Calculated properties

compound & space group & experimental value & functional & result \\
\hline
XA-type Fe$_{2}$CoSi & - & - & revTPSS & spin moment of Fe 2.65 μB; spin moment of Co 1.08 μB \\
V6O13 & C2/m & volume 11.49 Å³/atom (diffraction) & PBEsol, at 300 K with vibrations, on the crystal relaxed again in that & volume 11.3 Å³ per atom \\
TlPbI$_{3}$ & Cmcm & a = 4.625, b = 14.885, c = 11.857 Å (diffraction, on the paper's own axes) & optB86b-vdW & lattice constant a 4.619 Å; lattice constant b 14.907 Å; lattice constant c 11.851 Å \\
Al2W3O12 & Pbcn & - & r2SCAN meta-GGA & highest phonon at Γ with LO-TO splitting 1059 cm⁻¹ \\